{"compound": "ordered RbKSe0.5S0.5", "space_group": "Pmn2_1", "method": "MACE-MPA-0 (machine-learned potential)", "atomic volume [Å³ per atom]": 35.0}
{"compound": "t-HfO2", "system": "ε_biax = -1.2% in the (100) plane", "method": "HSE06", "calculated direct band gap [eV]": 6.403, "strain energy per atom [meV atom⁻¹]": 3.480, "avg. in-plane stress (+ = tension) [GPa]": -4.103, "experiment": "unstrained HfO2 (monoclinic, P21/c): smallest direct gap = 5.61 eV (powder, 300 K, diffuse reflectance)"}
{"compound": "rock-salt SSc", "system": "uniaxially strained by -2.25% along [001]", "method": "SOGGA", "frequency of the lowest Γ-point optical mode (negative values denote imaginary frequencies) [cm⁻¹]": 326.8}
{"compound": "CdMg3SeTe3", "space_group": "P3m1", "method": "PBEsol", "directionally averaged hole effective mass (harmonic mean) [m_0]": 0.342, "G_Hill [GPa]": 12.28, "Young's modulus E in the Hill approximation [GPa]": 33.36, "elastic constant C11 [GPa]": 57.19, "elastic constant C12 [GPa]": 32.96}